Calculated properties

Formula & Symmetry & Theory & Remark & Result & expt. \\
\hline
tetragonal scheelite BiVO$_{4}$ & I4$_{1}$/a & BLYP & - & unit-cell parameter a 5.219 Å; c-axis length 11.952 Å & a = 5.147, c = 11.722 Å (tetragonal scheelite type) \\
hausmannite (Mn$_{3}$O$_{4}$) & - & revPBE+D3 & D3 may have made this false & unit-cell parameter a 5.736 Å; c-axis length 9.476 Å & a = 5.75, c = 9.42 Å (tetragonal) \\
Ru$_2$Si$_2$U & I4/mmm, No. 139 & rev-vdW-DF2 & - & unit-cell parameter a 4.136 Å; c-axis length 9.516 Å & a = 4.124, c = 9.582 Å (body-centred tetragonal) \\
eta-AuSn$_{4}$ & Ccce & PBE & - & unit-cell parameter a 6.671 Å; b 11.913 Å; c-axis length 6.631 Å & a = 6.547, b = 11.757, c = 6.496 Å (X-ray diffraction, on the paper's own axes) \\
orthorhombic perovskite LaGaO$_{3}$ & - & r2SCAN+D4 & - & unit-cell parameter a 5.485 Å; b 7.760 Å; c-axis length 5.511 Å & a = 3.875 Å (perovskite, on the paper's own axes) \\
Na$_{2}$Zn$_{3}$(SeO$_{3}$)$_{4}$ & C2/c & revPBE+D3 & - & unit-cell parameter a 12.096 Å; b 6.707 Å; c-axis length 14.760 Å; angle between the a and c axes 90.81 degrees & - \\
NaCl-type RbH & - & r2SCANh & - & unit-cell parameter a 6.004 Å & a = 6.036 Å (X-ray powder diffraction) \\
CsSmGeSe$_{4}$ & P2$_{1}$2$_{1}$2$_{1}$ & r2SCAN+D4 & - & unit-cell parameter a 6.752 Å; b 7.099 Å; c-axis length 18.392 Å & a = 6.707, b = 7.067, c = 18.334 Å (298 K, diffraction, on the paper's own axes) \\
CeNi$_{2}$Al$_{3}$ & P6/mmm & PBEsol & - & unit-cell parameter a 5.232 Å; c-axis length 3.998 Å & a = 5.28, c = 4.04 Å (CaCu5 type superstructure) \\
mullite-type Bi$_{2}$Ga$_{4}$O$_{9}$ & - & r2SCAN+D4 & - & unit-cell parameter a 7.923 Å; b 8.279 Å; c-axis length 5.888 Å & a = 7.46, b = 8.058, c = 5.747 Å (293 K, diffraction, on the paper's own axes) \\
scacchite (MnCl$_{2}$) & R$\bar{3}$m & B3LYP & it relaxed far from the starting structure & unit-cell parameter a 3.777 Å; c-axis length 26.395 Å & a = 3.711 Å (hexagonal) \\
portlandite (Ca(OH)$_{2}$) & - & SCAN & - & unit-cell parameter a 3.572 Å; c-axis length 4.795 Å & a = 3.593 Å (portlandite, cadmium iodide type) \\